Compound & Symmetry & System & Theory & Remark & Result & measured \\
\hline
AgInSn & F-43m & - & M06-SX & - & theoretical band gap 0.00 eV & - \\
Nb2 Ni1 O6 & P-42$_{1}$m & - & DFT-HSE06 & - & density 5.556 g/cm³; mean distance to the nearest neighbour 1.909 Å; lattice constant a 4.710 Å; lattice constant c 9.174 Å & - \\
Cs4 Pd2 Se1 Te3 & C2/m & Cm order with 0% unlike pairs & DFT-PBEsol & - & hole mass (harmonic mean over directions) 1.693 m_e; shear modulus (Hill average) 5.18 GPa; Young's modulus (Hill average) 14.49 GPa; highest zone-centre vibration of the computed cell 210.7 cm⁻¹; energy relative to the Pm order 2.322 meV/atom; Poisson's ratio (Hill average) 0.400 & - \\
Bi2 O6 Se1 & Cmce & - & DFT-PBEsol & - & onset of strong absorption (10 per μm) 1.622 eV; reflectance at 589 nm 23.18 %; refractive index at 589 nm 2.728; extinction coefficient at 589 nm 0.552; refractive index at 193 nm 2.728; extinction coefficient at 193 nm 1.618 & - \\
Al1 Cu5 Mn1 & P4/mmm & - & DFT-HSE06 & not the ground state & energy of formation 0.07 eV/atom & - \\
Pd7 Ta1 & I4/mmm & +1.5% biaxial strain in the (110) plane & TM & - & density of states within about 0.2 eV of the Fermi level 0.464 states/eV per atom & - \\
tetragonal Pb$_{3}$O$_{4}$ & - & - & DFT-r2SCAN & - & hole mass (harmonic mean over directions) 1.154 m_e & - \\
Br6 Ge1 Mn2 & P-31m & - & TASK & doubtful & mean electron mass 3.59 m_e & - \\
O2 Si1 & I4$_{1}$/amd & - & DFT (LDA) & - & energy of formation -2.98 eV/atom & O2 Si1 (cristobalite): formation enthalpy = -909.5 kJ/mol, or -3.142 eV/atom (298 K, marked uncertain) \\
Cl3 Co1 & R-3 & - & rev-vdW-DF2 & - & bulk modulus 28 GPa & - \\
Al1 Co2 Cu1 & P4/mmm & - & DFT-PBEsol & - & net moment 0.47 μB/atom & - \\
Au3TaS3Te & R3m & - & DFT-PBEsol & - & theoretical smallest direct gap 1.177 eV & - \\
Al4 Cr3 Ni1 & P4/mmm & - & PET-OMat-S (machine-learned potential) & - & elastic constant C44 109.2 GPa; Poisson's ratio (Hill average) 0.253; longitudinal speed of sound in a polycrystal 6.582 km/s; transverse speed of sound in a polycrystal 3.787 km/s; elastic Debye temperature 527.2 K & - \\
Hg5 Se3 Te4 Zn2 & R3m & - & Stillinger-Weber (force field) & - & elastic constant C44 16.02 GPa; Poisson's ratio (Hill average) 0.339; longitudinal speed of sound in a polycrystal 3.106 km/s; transverse speed of sound in a polycrystal 1.532 km/s; elastic Debye temperature 165.3 K & - \\
Ca2NiCd3Ga4 & P-4m2 & - & DFT-PBEsol & - & volume 20.4 Å³/atom & - \\
NbCo3 & I4/mmm & at 3 GPa & DFT-PBEsol & - & volume 11.6 Å³/atom & - \\
K3Na2AuO2Te & P-4m2 & +1% biaxial strain in the (001) plane & DFT (LDA) & - & hole mass (harmonic mean over directions) 1.235 m_e; energy relative to the unstrained cell 0.984 meV/atom; mean in-plane stress, positive in tension 0.617 GPa & - \\
cubic Mn3Ga & Fm-3m & at 3 GPa & DFT (LDA) & - & density of states within about 0.2 eV of the Fermi level 1.182 states/eV per atom; mean Fermi velocity 1.681 10⁵ m/s; spin polarisation near the Fermi level 78.99 %; largest spin moment on one atom 1.885 μB & Mn3Ga (D0_22, I4/mmm) at ambient pressure: ordered moment = 3.29 μB (for Mn, 2b site, total magnitude, tilted 21 deg from c-axis, neutron diffraction) \\
Ni1 O3 Se1 & Pnma & -3% biaxial strain in the (001) plane & r2SCAN+rVV10 & not the ground state & hole mass (harmonic mean over directions) 1.876 m_e; largest spin moment on one atom 1.699 μB & unstrained Ni1 O3 Se1 (perovskite, Pnma): ordered moment = 2.11 μB (for Ni, 2.3 K, neutron powder diffraction) \\
Co1 Cu3 Pt4 & P4/mmm & - & MACE-MPA-0 (machine-learned potential) & - & volume 13.8 Å³/atom & - \\
CuH & P63mc & - & PBEsol+D3(BJ) & - & volume 7.4 Å³/atom & volume = 8.36 Å³/atom (diffraction) \\
La3GeS2 & C2/m & Immm order & DFT-HSE06 & - & theoretical band gap 0.00 eV & - \\
Nb & - & -2% uniaxial strain along [001] & PBEsol+SOC & - & theoretical band gap 0.00 eV & unstrained Nb (Im-3m): band gap = 0 eV (a metal, no gap) \\
Br6 Pb1 Pd1 & R-3m & - & DFT (LDA) & - & volume 28.4 Å³/atom & - \\
La2CuN3 & Immm & - & optB88-vdW & - & volume 15.3 Å³/atom & - \\
Hf2IrSi2 & P4/mbm & +4.5% shear strain between [100] and [001] & DFT-HSE06 & - & density of states within about 0.2 eV of the Fermi level 0.269 states/eV per atom & - \\
Au1 Pd1 Sb2 Yb2 & P-4m2 & - & DFT-r2SCAN & - & shear modulus (Hill average) 34.07 GPa; Young's modulus (Hill average) 89.18 GPa; elastic constant C11 124.7 GPa; elastic constant C12 51.19 GPa; elastic constant C13 57.87 GPa; elastic constant C33 116.8 GPa & - \\
Li2CdSn & F-43m & on the lattice of Li2MgSn & DFT-PBEsol & - & density of states within about 0.2 eV of the Fermi level 0.107 states/eV per atom & - \\
Li3 Pd8 Pt1 & R-3m & - & DFT-PBEsol & - & energy of formation -0.08 eV/atom & - \\
Ag1 Au5 In4 Sb4 & P-1 & at 3 GPa & DFT (LDA) & - & density of states within about 0.4 eV of the Fermi level 0.368 states/eV per atom & - \\
Hf1 In1 Pd2 & P4/mmm & -1.5% uniaxial strain along [100] & LDA (VWN) & - & density of states within about 0.2 eV of the Fermi level 0.514 states/eV per atom; mean Fermi velocity 4.186 10⁵ m/s & - \\
Na3GaI4 & I4/mmm & +1.5% uniaxial strain along [110] & DFT-HSE06 & - & mean transverse strain -0.445 % & - \\